With r2SCAN, we obtain for LiCu(CN)2 in P31m a calculated minimum direct band gap of 3.35 eV.
Calculations on BWO (Bi<sub>2</sub>WO<sub>6</sub>) in P2/c with HSE06 yield a calculated minimum direct band gap of 3.34 eV and a calculated density of 9.20 g/cc. In experiments on Bi2WO6 (Pca21), the density is 9.5 g/cm³.
Calculations on ThSn<sub>2</sub>Te<sub>4</sub> in I-42d with HSE06 yield a calculated minimum direct band gap of 1.21 eV.
Calculations on RbLu(CO<sub>3</sub>)<sub>2</sub> in P2<sub>1</sub>/m with PBE0 yield a calculated minimum direct band gap of 6.76 eV and a calculated density of 4.48 g/cc.
With HSE06, we obtain for CsTlPdF<sub>6</sub> in F-43m a calculated minimum direct band gap of 3.54 eV.
Calculations on Cs<sub>2</sub>CeAt<sub>6</sub> in P6<sub>3</sub>mc with HSE06 yield a calculated minimum direct band gap of 1.53 eV.
With r2SCANh, we obtain for LaScSe<sub>3</sub> in Pnma a calculated minimum direct band gap of 2.26 eV, a calculated density of 5.40 g/cc and an E<sub>compound</sub> − E<sub>competing</sub> phases of -10 meV atom⁻¹.
Calculations on rubidium tetrafluoroaluminate (RbAlF<sub>4</sub>) in P4/mbm with HSE06 yield a calculated minimum direct band gap of 9.66 eV.
Calculations on CsTaN<sub>2</sub> in I-42d with r2SCANh yield a calculated minimum direct band gap of 3.27 eV and a calculated density of 6.70 g/cc. As measured, CsTaN2 (Fd-3m) has a band gap of 2.2 eV (powder, diffuse reflectance).
With HSE06, we obtain for lanarkite (monobasic lead sulfate) a calculated minimum direct band gap of 4.50 eV.
With HSE06, we obtain for Pb<sub>3</sub>C<sub>12</sub>ClF<sub>5</sub> in P1 a calculated minimum direct band gap of 0.15 eV.
Calculations on LaGdI<sub>6</sub> in R3 with r2SCAN yield a calculated minimum direct band gap of 2.73 eV.
With r2SCAN+rVV10, we obtain for tin(II) chloride phosphate (Sn<sub>2</sub>(PO<sub>4</sub>)Cl) in Ama2 a calculated minimum direct band gap of 2.95 eV.
Calculations on Zn<sub>2</sub>Hf<sub>3</sub>Ta<sub>2</sub>O<sub>13</sub> in P1 with HSE06 yield a calculated minimum direct band gap of 5.12 eV, a calculated density of 9.39 g/cc and an E<sub>compound</sub> − E<sub>competing</sub> phases of 82 meV atom⁻¹.
Calculations on BaZnSi2Te6 in P1 with HSEsol yield a calculated minimum direct band gap of 2.11 eV and a calculated density of 5.29 g/cc.
Calculations on KLiGeF<sub>6</sub> in P31c with HSEsol yield a calculated minimum direct band gap of 8.97 eV, a calculated density of 2.94 g/cc and an E<sub>compound</sub> − E<sub>competing</sub> phases of 19 meV atom⁻¹.